- tetragonal MgYPt₂ intermetallic (P4/mmm, tetragonal), (110) slab, film thickness 9.8 Å: HSE (remark: doubtful) workfunction 3.69 eV
- Na3H2I (Immm), (010) surface, 9.4 Å film: r²SCAN computed E_gap 4.29 eV
- (100)-oriented K2NiF4-type Sr₂VO₄ surface, film thickness 9.4 Å: GGA-PBEsol computed E_gap 0.00 eV [observed: Sr2VO4 (I4/mmm): band gap = 0.2 eV (film, optical conductivity)]
- triclinic La₂Y₃ScTe₆ (lanthanum yttrium scandium telluride) (P1̄, triclinic), neutral Sc-on-Y antisite defect (ScY) (site 2 of 2), calculated in a cell of 36 atoms: LDA mean density of states in a window of roughly ±0.4 eV centred on EF 0.689 states/eV per atom